First-principles data

Task: estimate the DD-r²SCANH result for CrAuO₂ (#63).
Answer: maximum local spin moment 2.552 μ_B

Q: What does HSE06 give for Cr₄MnCaSe₈ (#216) (-1% uniaxial strain along [111])?
A: The maximum local spin moment is 4.550 μ_B, the strain-induced change in total energy is 0.512 meV/atom and the applied uniaxial stress (σ > 0 for tension) is -0.704 GPa.

Task: estimate the HSE06 result for wolframite WNiO₄ (+1.5% biaxial strain in the (010) plane, other dimensions held) (remark: not the ground state).
Answer: maximum local spin moment 1.770 μ_B, strain-induced change in total energy 5.823 meV/atom and average in-plane normal stress (+ tensile, − compressive) 5.619 GPa
Measurements on WNiO4 (P2/c) find an ordered moment of 2.25 μB (for Ni, by neutron diffraction, on a single crystal).

Q: What does HSE06 give for InRuBa₂O₆ (#225) (+1.5% biaxial strain in the (111) plane) (remark: not the ground state)?
A: The maximum local spin moment is 1.839 μ_B, the strain-induced change in total energy is 5.565 meV/atom and the average in-plane normal stress (+ tensile, − compressive) is 4.254 GPa.

Q: What does PBEsol+SOC give for GdScO2 (R-3m) (on the lattice of LuScO2)?
A: The maximum local spin moment is 6.705 μ_B and the largest magnitude of the atomic orbital moment μ_L is 0.030 μ_B.

Task: estimate the HISS result for Fe2BiSbO8 (Immm) (remark: not the ground state).
Answer: maximum local spin moment 4.278 μ_B

Q: What does HSE06 give for TiKF₂Br₂ (#123)?
A: The maximum local spin moment is 0.911 μ_B.

Q: What does r²SCANh give for FeLiO₂ (#13)?
A: The maximum local spin moment is 4.022 μ_B.
As measured, FeLiO2 (tetragonal, I41/amd) has an ordered moment of 4.5 μB (for Fe, 77 K).

Task: estimate the r²SCAN result for Bi₂Mn₂Ba (#139).
Answer: maximum local spin moment 4.382 μ_B
In the lab, it shows an ordered moment of 3.83 μB (for Mn, at 4 K, by neutron diffraction, on a single crystal).

Q: What does PBEsol+U+SOC give for zircon-type GdAsO₄ (+3.38% shear strain between [110] and [001])?
A: The maximum local spin moment is 6.809 μ_B and the largest magnitude of the atomic orbital moment μ_L is 0.007 μ_B.

Task: estimate the r²SCAN+rVV10 result for Mn₂SrBa₂O₈ (#166) (-1.5% biaxial strain in the (0001) plane).
Answer: maximum local spin moment 1.534 μ_B, strain-induced change in total energy 3.016 meV/atom and average in-plane normal stress (+ tensile, − compressive) -2.233 GPa

Task: estimate the HSE06 result for CoBaO₂ (#63).
Answer: maximum local spin moment 0.944 μ_B

Task: estimate the GGA-PBEsol result for ZnMnIn₂F₆ (#225).
Answer: maximum local spin moment 4.326 μ_B

Task: estimate the HSE06 result for CrLiO₂ (#13).
Answer: maximum local spin moment 2.543 μ_B
In the lab, CrLiO2 (R-3m) shows an ordered moment of 2.68 μB (for Cr, give or take 0.13).

Q: What does LDA+U give for MgAgAs-type PdErSb?
A: The maximum local spin moment is 2.973 μ_B.

Task: estimate the WC result for AlCoMn₂ (#216) (+3% biaxial strain in the (110) plane, other dimensions held).
Answer: maximum local spin moment 3.306 μ_B